| crystal | space group | case | method | remark | result | measured |
|---|---|---|---|---|---|---|
| BaPd2SnSb | P4/nmm, no. 129 | (100) slab, 7.0 Å thick film | r²SCAN | - | DOS near EF (about ±0.2 eV) 0.630 states/eV per atom | - |
| SrLa3Zn2 | P4/mmm, no. 123 | (101) slab, 7.2 Å thick film | HSE | - | E_vac − EF 2.85 eV | - |
| β-SeO2 | Pmc21, no. 26 | Fe(Se) center (site 1 of 2), doped with 6.25% iron | HSE | - | calculated largest eigenvalue gap in the neighborhood of the Fermi level 2.597 eV; calculated ε(lowest unoccupied) − ε(highest occupied) 2.597 eV; total spin magnetic moment of the cell 4 Bohr magnetons; highest spin moment of any atom 3.148 Bohr magnetons | - |
| AgSeF5 | Cc, no. 9 | - | DSH | - | calculated largest eigenvalue gap in the neighborhood of the Fermi level 7.952 eV; calculated ε(lowest unoccupied) − ε(highest occupied) 7.952 eV | - |
| 15R-ZnS | - | - | Stillinger-Weber (force field) | - | average volume per atom 19.7 Å3/atom | volume = 19.85 Å³/atom (15-layer polytype, diffraction) |
| SrMg2Pt | R3m, no. 160 | (11-20) slab, 6.9 Å thick film | optB88-vdW | - | E_vac − EF 2.96 eV | - |
| Ni8N | Fm-3m, no. 225 | (111) slab, 8.2 Å thick film | HSE | doubtful: it includes the strain energy of another functional's geometry | E_surf 1.14 J/m2 | - |
| Cs2SbOF5 | I4mm, no. 107 | neutral V(F) center (3-fold site), periodic cell with 36 atoms | r²SCAN+D4 | - | total spin magnetic moment of the cell 1 Bohr magnetons; highest spin moment of any atom 0.313 Bohr magnetons | - |
| MgZn2Se3 | I-4m2, no. 119 | (100) slab, 8.1 Å thick film | HSE03 | - | calculated energy gap 2.93 eV | - |
| ScTe | P4/nmm | - | optB88-vdW | - | DOS near EF (about ±0.4 eV) 0.733 states/eV per atom | - |
| La2CdZnSbPO2 | I212121, no. 24 | - | GGA-PBEsol | - | heat of formation -1.80 eV per atom | - |
| MgZn2P2 | - | (11-20) surface slab, ~8 Å thick, indexed on the ordered crystal's axes | GGA-PBEsol | - | valence band maximum below the vacuum level 4.64 eV | - |
| ScNi2Sb | Fm-3m | - | GGA-PBEsol | - | heat of formation -0.59 eV per atom | - |
| W2B3 | Imm2, no. 44 | (100) slab, 12.1 Å thick film | rev-vdW-DF2 | doubtful: it includes the strain energy of another functional's geometry | E_surf 3.71 J/m2 | - |
| Zr3TiAs4 | P3m1, no. 156 | - | optB86b-vdW | - | DOS near EF (about ±0.4 eV) 0.419 states/eV per atom | - |
| Ca2Pt3InGa4 | C222, no. 21 | Zn(Ga) center (site 1 of 3), sublattice concentration 1/12 | HSE | doubtful: it includes the strain energy of another functional's geometry | energy of substitution 0.39 eV | - |
| Ba2Mg6In | C2/m, no. 12 | (100) slab, 15.9 Å thick film | optB88-vdW | doubtful | DOS near EF (about ±0.2 eV) 0.563 states/eV per atom | - |
| Ir8Cu | I4/mmm, no. 139 | (110) slab, 5.7 Å thick film | HSE | - | calculated energy gap 0.00 eV | - |
| In3GaSe4 | R3m, no. 160 | Sn(In) center (site 2 of 3), sublattice concentration 1/12 | DFT-LDA | doubtful: the moment doesn't fit the electron count, so bands are partly filled on this k-mesh | calculated ε(lowest unoccupied) − ε(highest occupied) 0.000 eV | - |
| Mn2As2O7 | C2/m, no. 12 | (110) slab, 5.2 Å thick film | HSE | not the ground state; doubtful: the result may have an error that comes from the set-up or the analysis | highest spin moment of any atom 4.377 Bohr magnetons | - |
| CrSb3S8 | R-3m, no. 166 | atomically thin sheet, 2L | HSE03 | - | magnetization M 0.18 Bohr magnetons per atom | - |
| Ni8Cu3 | C2/m | - | PET-OMat-S (machine-learned potential) | - | isotropic shear modulus μ (Hill approximation) 79.55 GPa; polycrystalline Young's modulus (Hill) 209.4 GPa; Poisson's ratio (Voigt–Reuss–Hill average) 0.316; polycrystalline longitudinal elastic wave velocity vl 5.714 km/s; transverse acoustic velocity vT in polycrystalline form 2.962 km/s; θD from the mean sound velocity 444.0 K | - |
| orthorhombic GdF3 | - | (100) slab, 9.8 Å thick film | PBEsol+SOC | - | E_surf 0.96 J/m2 | - |
| Hg3HfS2Cl6 | P21/c | - | HSE | - | calculated largest eigenvalue gap in the neighborhood of the Fermi level 4.237 eV; calculated ε(lowest unoccupied) − ε(highest occupied) 4.237 eV | - |